Simulation summary

According to r2SCAN+U, CaNiSi2O6 in C2/c has a mean atomic volume of 10.9 Å^3/atom. When it is measured, the volume is 10.88 Å³/atom (diffraction).
At the r2SCAN level, rhombohedral ZrTaN₃ in R3c, #161 shows a magnetization M of 0.00 μ_B/atom.
According to r2SCAN+U, tetragonal Ni₃O₄ in I4/mmm, #139 (remark: the magnetic order is undecided) has a magnetization M of 0.57 μ_B/atom.
According to r2SCAN, Rb8LaFe in P-3m1 has a maximum local moment m_max of 3.05 μB and a magnitude of the spin polarisation of the Fermi-level density of states of 3 %.
According to r2SCAN+rVV10, rhombohedral Cs₃W₂I₉ in R3m, #160 (anion: I) has a hydrolysis energy (forming HI) of 0.43 eV per H₂O.
According to r2SCAN, orthorhombic VOCl₂ in Imm2, #44 has a computed minimum direct energy gap of 1.81 eV.
According to r2SCAN+rVV10, monoclinic (NH₄)₂Se₄ in C2, #5 has a ΔE_f of -0.28 eV atom⁻¹.
At the HSEsol level, orthorhombic InAl₂P₃ in Cmc2₁, #36 shows a computed minimum direct energy gap of 2.74 eV, a theoretical density of 3.34 g/cm³ and a decomposition energy ΔE_d (compound minus competing phases) of 2 meV atom⁻¹.
At the r2SCAN level, SrCaRe2O6 in P21/m shows a ΔE_f of -2.30 eV atom⁻¹.
According to r2SCAN, full-Heusler YPd₂Bi has a theoretical density of 10.36 g/cm³, a cohesive energy E_c of 4.41 eV atom⁻¹ and a density of states at the Fermi level of 0.27 per eV per atom.
At the r2SCAN level, cubic TcNiAl₂ in Fm3̄m, #225 shows a mean atomic volume of 12.8 Å^3/atom.
At the r2SCAN level, trigonal Li₁₃Sn₅ in P3̄m1, #164 shows a mean atomic volume of 18.0 Å^3/atom. In experiments on it, the volume is 18.20 Å³/atom (diffraction).
At the r2SCAN+rVV10 level, tetragonal Ca₂FeCoB₂ in P4̄m2, #115 shows a mean atomic volume of 17.4 Å^3/atom.
According to r2SCAN+U, tetragonal K₂CuFeF₆ in I4/mmm, #139 has a ΔE_f of -2.60 eV atom⁻¹.
At the HSE06 level, Ag3TaS4 in P-43n shows a computed E_g of 1.60 eV.
At the r2SCAN level, cubic LiNi₂Ga in Fm3̄m, #225 shows a bulk elastic modulus of 136 GPa.
At the DD-r2SCANH with spin-orbit coupling level, tetragonal LaAgOTe in P4/nmm, #129 shows a DD-r²SCANH E_g(min. direct) − E_g(fundamental) of 0.07 eV.
At the PBE level, orthorhombic EuZnSiS₄ in Ama2, #40 shows a theoretical density of 3.87 g/cm³, a decomposition energy ΔE_d (compound minus competing phases) of 1 meV atom⁻¹ and a cohesive energy E_c of 3.99 eV atom⁻¹.
At the r2SCAN+U level, orthorhombic Cs₇Mn₂F₁₁ in Cmmm, #65 shows a maximum local moment m_max of 4.24 μB, a spontaneous magnetization of 0.00 T and a min(E_non-FM) − E_FM of -15.8 meV per magnetic atom.
According to r2SCAN+U, monoclinic NaVW₂O₈ in P2/c, #13 has a shear elastic modulus of 52 GPa and a modulus of elasticity of 134 GPa.
According to PBEsol, LiMgSbO4 in C2/m (compare: mixture) has a volume calculated with the PBEsol functional of 10.49 Å^3/atom and a PBEsol formation energy of -2.002 eV atom⁻¹.
According to PBE, orthorhombic YRe₂B₆ in Immm, #71 has a ΔE_f of -0.40 eV atom⁻¹.
According to r2SCAN, Y2HgGe2 in P4/mbm has a mean atomic volume of 22.4 Å^3/atom.
At the HSE06 level, defect chalcopyrite CdGa2S4 in I-4 shows a computed E_g of 3.31 eV. As measured, CdGa2S4 (I-4) has a band gap of 3.44 eV.
At the r2SCAN level, tetragonal PrFeCo₃Si₄ in I4/mmm, #139 shows a mean atomic volume of 13.2 Å^3/atom.
According to r2SCAN+U, Pb2VTcO6 in Cc has a theoretical density of 8.04 g/cm³, a decomposition energy ΔE_d (compound minus competing phases) of 69 meV atom⁻¹ and a density of states at the Fermi level of 0.02 per eV per atom.
At the r2SCANh level, hexagonal KZnAs in P6₃/mmc, #194 shows a computed E_g of 1.30 eV.
At the r2SCAN level, tetragonal PaCo₂Si₂ in I4/mmm, #139 shows a mean atomic volume of 14.5 Å^3/atom.
At the r2SCAN+U level, Sr9FeO10 in Cm shows a maximum local moment m_max of 3.14 μB, a spontaneous magnetization of 0.00 T and a min(E_non-FM) − E_FM of -12 meV per magnetic atom.
At the r2SCAN level, tetragonal LiMnH₂ in P4/mmm, #123 shows a ΔE_f of -0.13 eV atom⁻¹.
At the r2SCAN+rVV10 level, monoclinic Ac₄Te₅S in P2₁/m, #11 shows a mean atomic volume of 35.7 Å^3/atom.
According to r2SCAN, tetragonal Tc₂FeB₂ in P4/mbm, #127 has a theoretical density of 8.97 g/cm³, a decomposition energy ΔE_d (compound minus competing phases) of 10 meV atom⁻¹, a cohesive energy E_c of 6.25 eV atom⁻¹ and a density of states at the Fermi level of 0.57 per eV per atom.